AgInGeO4 (I-4) by AM05 → calculated smallest direct gap 0.911 eV
Al4B2N4AsP (Cm) by HSEsol → calculated smallest direct gap 1.825 eV
AuCuF6 (R-3) by DFT-HSE06 → calculated smallest direct gap 0.736 eV
Ba2SH2 (P-3m1), at 6 GPa by DFT (LDA) → calculated smallest direct gap 1.654 eV
LiHg2AlSe4 (I-4), +3% biaxial strain in the (110) plane by DFT-HSE06 → calculated smallest direct gap 1.557 eV
In6P4SbAs (Cm), +3% biaxial strain in the (010) plane by r²SCAN+SOC (remark: doubtful: the gap is so narrow that the bands may be crossed or inverted) → calculated smallest direct gap 0.088 eV
wurtzite BeSe (P63mc) by PBEsol+D3 → calculated smallest direct gap 4.013 eV [experimental value: BeSe (zincblende, F-43m): smallest direct gap 5.5 eV (direct gap at zone centre)]
ordered ZnS0.25Se0.25Te0.5 (R3m) by DFT-PBEsol → calculated smallest direct gap 0.369 eV
kesterite Cu2ZnGeS4, +3% biaxial strain in the (100) plane, other dimensions held by r²SCAN+rVV10 → calculated smallest direct gap 0.789 eV [experimental value: unstrained Cu2ZnGeS4 (I-4): band gap 2.07 eV (300 K, optical transmission)]
CsScSe2 (R-3m) by DFT-HSE06 → calculated smallest direct gap 2.944 eV
Cu2SnCl6 (R3), +3% biaxial strain in the (0001) plane, other dimensions held by r²SCAN+D3(BJ)-ATM+SOC → calculated smallest direct gap 0.848 eV
Ga2O3 (R-3), at 9 GPa by DFT-HSE06 → calculated smallest direct gap 5.220 eV [experimental value: Ga2O3 (β, C2/m) at ambient pressure: smallest direct gap 4.9 eV (ARPES)]
Ba2AuO2Cl (R-3m), +2% biaxial strain in the (11-20) plane, other dimensions held by DSH+SOC → calculated smallest direct gap 5.075 eV
MgCN2 (P63/mmc), at 1.5 GPa by DFT-HSE06 → calculated smallest direct gap 5.363 eV
ordered Rb0.5K0.5TlCu2Te2 (C2/m) by HISS → calculated smallest direct gap 1.526 eV, hole mass (harmonic mean over directions) 0.412 m_e
ordered In0.5Al0.25Ga0.25P0.75As0.25 (Cm), -0.5% biaxial strain in the (010) plane by DD-r²SCANH → calculated smallest direct gap 1.996 eV